First-principles data

Within LDA, Al2PAs (space group P3m1) (+2.4% biaxial strain in the (0001) plane) is found to have a calculated E_gap of 1.50 eV. Within GW (G0W0@PBE), zinc blende ZnS (space group F4̄3m) (at a pressure of 3 GPa) is found to have a calculated E_gap of 3.54 eV. Measurements on ZnS (F-43m) at ambient pressure find a band gap of 3.7 eV (295 K, optical transmission). cubic strontium fluoride (space group Fm3̄m) (under biaxial strain of +0.75% in the (110) plane) was studied in GW (G0W0@PBEsol), where its calculated E_gap equals 10.19 eV. hexagonal tungsten carbide (under biaxial strain of +2.25% in the (101̄0) plane) was studied in revPBE, where its calculated E_gap equals 0.00 eV. In experiments on unstrained WC (P-6m2), the band gap is 0 eV (a metal, no gap).